Computed values

- Mn-Co-Pt-Ni compound MnCoPtNi (Pmmm), (001) biaxial strain, ε = +3%: LDA DOS within ~0.2 eV of EF 1.308 states/eV per atom, average Fermi velocity 2.427 10⁵ m/s, spin polarization P close to the Fermi level 22.49 %, maximum local spin moment 2.763 μB
- IrCo2 (P-3m1), +1.2% uniaxial strain along [0001]: PBEsol (remark: not the ground state) DOS within ~0.2 eV of EF 1.318 states/eV per atom, average Fermi velocity 3.120 10⁵ m/s, spin polarization P close to the Fermi level -19.40 %, maximum local spin moment 1.648 μB, energy relative to the unstrained structure 2.116 meV/atom, σ_uniaxial (tensile > 0) 4.860 GPa
- Ti-Co-Cu compound Ti₂CoCu (P4/mmm): AM05 DOS within ~0.2 eV of EF 1.138 states/eV per atom, average Fermi velocity 2.778 10⁵ m/s
- Ti₂NbTa₂C₅ (titanium niobium tantalum carbide) (R3m), (0001) biaxial strain, ε = -1.5%: r2SCAN DOS within ~0.2 eV of EF 0.276 states/eV per atom
- Li-Cd-Au-Sn compound LiCdAuSn (F4̄3m), lattice fixed to that of LiMgAuSn: r2SCAN DOS within ~0.2 eV of EF 0.204 states/eV per atom, average Fermi velocity 11.15 10⁵ m/s
- Fe2CoCu (P2/m): PBEsol DOS within ~0.2 eV of EF 0.875 states/eV per atom, average Fermi velocity 2.920 10⁵ m/s, spin polarization P close to the Fermi level -53.18 %, maximum local spin moment 2.505 μB
- Au-Cu-Al compound AuCuAl₄ (I422), ε = +2% along [001], all other strain components zero: PBE DOS within ~0.2 eV of EF 0.353 states/eV per atom
- Fe (iron) (Fm3̄m): PBE (remark: doubtful) DOS within ~0.2 eV of EF 1.733 states/eV per atom, average Fermi velocity 3.556 10⁵ m/s, G_VRH 175.2 GPa, modulus of elasticity (Hill average) 436.2 GPa, C11 424.8 GPa, C12 214.7 GPa; vs observed: Fe (Im-3m): Young's modulus = 210 GPa (welded); Fe (bcc, Im-3m): shear modulus = 81.6 GPa
- Sr₂ZrRuO₆ (strontium zirconium ruthenium oxide) (C2/m): revTPSS DOS within ~0.2 eV of EF 0.520 states/eV per atom, maximum local spin moment 0.039 μB
- Nb₅CN₄ (R3̄m): r2SCAN DOS within ~0.2 eV of EF 0.398 states/eV per atom
- SbFeCTe (Pmn2₁), lattice fixed to that of RuFeCTe: PBEsol DOS within ~0.2 eV of EF 0.492 states/eV per atom, maximum local spin moment 0.280 μB
- NbMo₂CN₂ (P6̄m2): WC DOS within ~0.2 eV of EF 0.291 states/eV per atom
- Cd₂AsI (P6̄m2): r2SCAN DOS within ~0.2 eV of EF 0.182 states/eV per atom, average Fermi velocity 4.658 10⁵ m/s
- hcp ruthenium, (101̄0) biaxial strain, ε = -2.4%: RPBE DOS within ~0.2 eV of EF 0.789 states/eV per atom, average Fermi velocity 6.846 10⁵ m/s
- Na-Sn compound NaSn₃ (Pm3̄m): r2SCAN DOS within ~0.2 eV of EF 0.426 states/eV per atom
- ε-FeSi-type nickel monosilicide, (001) biaxial strain, ε = +1.2%: PBEsol DOS within ~0.2 eV of EF 0.330 states/eV per atom, energy relative to the unstrained structure 1.526 meV/atom, average of the two in-plane principal stresses (tension taken as positive) 1.929 GPa
- L10 NiFe, uniaxial strain ε = +0.5% along [100]: optB88-vdW DOS within ~0.2 eV of EF 0.632 states/eV per atom, average Fermi velocity 4.701 10⁵ m/s, spin polarization P close to the Fermi level -43.74 %, maximum local spin moment 2.574 μB, energy relative to the unstrained structure 0.231 meV/atom, σ_uniaxial (tensile > 0) 1.133 GPa; vs observed: unstrained NiFe (alloy, Fm-3m): ordered moment = 2.6 μB (for Fe, neutron diffuse scattering)
- ZrWC (zirconium tungsten carbide) (P3m1), (112̄0) biaxial strain, ε = -1.5%: PBEsol DOS within ~0.2 eV of EF 0.575 states/eV per atom, average Fermi velocity 2.235 10⁵ m/s
- TaPt₂S₆ (tantalum platinum sulfide) (C2/m), lattice fixed to that of TaPt₂Se₆: optB88-vdW DOS within ~0.2 eV of EF 0.552 states/eV per atom
- TiSi (titanium monosilicide) (Cmmm): PBEsol DOS within ~0.2 eV of EF 0.566 states/eV per atom, average Fermi velocity 4.447 10⁵ m/s
- ZrMoN₂ (zirconium molybdenum nitride) (P6̄m2), (0001) biaxial strain, ε = +0.5%: PBEsol DOS within ~0.2 eV of EF 0.260 states/eV per atom, average Fermi velocity 2.491 10⁵ m/s, energy relative to the unstrained structure 0.832 meV/atom, average of the two in-plane principal stresses (tension taken as positive) 2.952 GPa
- Ag-Al compound Ag₃Al₅ (P4/mmm), (001) biaxial strain, ε = +1%: PBEsol DOS within ~0.2 eV of EF 0.343 states/eV per atom, energy relative to the unstrained structure 1.826 meV/atom, average of the two in-plane principal stresses (tension taken as positive) 1.728 GPa
- Nb (Im-3m): PBE DOS within ~0.2 eV of EF 1.542 states/eV per atom, average Fermi velocity 5.521 10⁵ m/s
- Ni₃Sb (nickel antimonide) (P6₃/mmc), (0001) biaxial strain, ε = +1.5%: PBEsol+SOC DOS within ~0.2 eV of EF 0.831 states/eV per atom